At the r2SCAN+rVV10 level, rubidium copper iron sulfide (RbCuFeS2) in No. 119 shows an atomic volume of 20 Å³/atom.
At the r²SCAN level, BeSiF6 in No. 225 shows a mass per unit volume of 3.11 g cm⁻³, an E_hull (compound itself excluded from the hull) of 124 meV/atom and a cohesive energy of the solid of 5.02 eV atom⁻¹.
Measurements on PbTe (Fm-3m) find a density of 8.16 g/cm³ (altaite, 293 K) and a cohesive energy of 465 kJ/mol (heats of formation). At the r2SCAN+rVV10 level, rock-salt PbTe shows a mass per unit volume of 8.14 g cm⁻³, an E_hull (compound itself excluded from the hull) of -283 meV/atom and a cohesive energy of the solid of 3.29 eV atom⁻¹.
At the HSE06 level, yttrium zinc nitride (YZn3N3) in No. 176 shows a computed Eg^dir of 1.50 eV, a mass per unit volume of 5.54 g cm⁻³ and an E_hull (compound itself excluded from the hull) of 57 meV/atom.
According to r²SCAN, sodium scandium selenide (NaScSe2) in No. 166 has a mass per unit volume of 4.08 g cm⁻³, an E_hull (compound itself excluded from the hull) of -137 meV/atom and a cohesive energy of the solid of 4.38 eV atom⁻¹.
According to HSE06, Cs2GeSi in C2/c has a computed Eg^dir of 2.00 eV.
According to r2SCAN+rVV10, lithium silver germanide (Li3AgGe) in No. 186 has a magnetic moment of 0.0 μB/atom.
According to r2SCAN+rVV10, rubidium silver rhodium bromide (Rb2AgRhBr6) in No. 164 has a computed energy band gap of 1.2 eV.
According to r2SCAN+U, sodium copper iron oxide (Na2CuFe2O6) in No. 5 has a mass per unit volume of 4.29 g cm⁻³ and an E_hull (compound itself excluded from the hull) of 66 meV/atom.
Experiment gives LiScGe2O6 (P21/c) a bulk modulus of 85.6 GPa (single crystal, single-crystal X-ray diffraction in a diamond-anvil cell). According to AFQMC on the volume (with the RPA's size correction and r2SCAN's curve), LiScGe2O6 in No. 146 has an AFQMC equilibrium volume of 10.00 Å³/atom and an AFQMC bulk modulus of 154 GPa.
At the r²SCAN level, strontium platinum germanide (SrPt2Ge2) in No. 139 shows a mass per unit volume of 10.31 g cm⁻³, an E_hull (compound itself excluded from the hull) of 68 meV/atom, a cohesive energy of the solid of 4.97 eV atom⁻¹ and a N(EF) of 0.49 per eV per atom.
At the HSE06 level, Be5Se3S2 in Cmc21 shows a computed Eg^dir of 4.33 eV, a mass per unit volume of 3.62 g cm⁻³ and an E_hull (compound itself excluded from the hull) of 13 meV/atom.
At the PBE level, potassium vanadium selenide (KV2Se4) in No. 2 shows an E_form of -0.9 eV atom⁻¹.
At the r²SCAN level, lithium boride (LiB) in No. 12 shows a computed energy band gap of 0.0 eV.
At the r²SCAN level, EuPtSb in F-43m shows a mass per unit volume of 10.17 g cm⁻³, an E_hull (compound itself excluded from the hull) of 145 meV/atom, a cohesive energy of the solid of 4.46 eV atom⁻¹ and a N(EF) of 1.65 per eV per atom.
At the r²SCAN level, Hf2FeNi in Fm-3m shows an E_form of -0.2 eV atom⁻¹.
According to r2SCAN+U, NiMn12Cl20F6 in No. 147 has an E_form of -1.9 eV atom⁻¹.
At the r²SCAN level, potassium iron sulfide (K3Fe2S4) in No. 2 shows an E_form of -1.1 eV atom⁻¹.
At the PBE level, magnesium vanadium oxide (MgVO2) in No. 166 shows a maximum local magnetic moment of 2.23 μ_B and a Js of 0.87 T.
According to r²SCAN, the Li-Pd-Pb compound LiPdPb in No. 63 has an E_form of -0.4 eV atom⁻¹.
According to PBE, silver oxide (Ag2O) in No. 47 has a magnetic moment of 0.0 μB/atom.
At the r²SCAN level, thorium osmium iridium silicide (Th2Os3Ir3Si4) in No. 191 shows an atomic volume of 17 Å³/atom.
At the HSE06 level, cesium silver selenide (CsAgSe) in No. 129 shows a computed energy band gap of 1.6 eV.
According to r²SCAN, Zn2MnPI3 in No. 25 has a mass per unit volume of 4.63 g cm⁻³, an E_hull (compound itself excluded from the hull) of 20 meV/atom and a cohesive energy of the solid of 2.51 eV atom⁻¹.